r2SCAN+U run on MnCs3I5 [I4/mcm, No. 140] finished: atomic volume = 49.2 A^3/atom
r2SCAN+rVV10 run on MgI2 [Cmce] finished: atomic volume = 34.9 A^3/atom [experiment: MgI2 (P-3m1): volume = 34.18 Å³/atom (150 K, diffraction)]
r2SCAN run on MgIrSn4 [I4/mcm] finished: atomic volume = 22.4 A^3/atom
r2SCAN run on NiCoMnSb [F-43m, No. 216] finished: atomic volume = 13.9 A^3/atom
r2SCAN run on CsP3O8 [P1] finished: atomic volume = 16.9 A^3/atom
r2SCAN+rVV10 run on Sr8Fe2Sb2S7 [C2/m] finished: atomic volume = 26.7 A^3/atom
r2SCAN+U run on K3CrO7C2 [Cmmm, No. 65] finished: atomic volume = 13.9 A^3/atom
r2SCAN run on HfGeTe [P4/nmm, No. 129] finished: atomic volume = 23.6 A^3/atom [experiment: volume = 21.22 Å³/atom (diffraction)]
r2SCAN+U run on FeMgLa2O6 [C2/m, No. 12] finished: atomic volume = 12.0 A^3/atom
r2SCAN+rVV10 run on MnNaO3 [P1, No. 1] finished: atomic volume = 11.7 A^3/atom
r2SCAN run on KCs3Br4 [I-43m, No. 217] finished: atomic volume = 39.0 A^3/atom
PBE run on CoFe2Mn [F-43m, No. 216] finished: atomic volume = 11.4 A^3/atom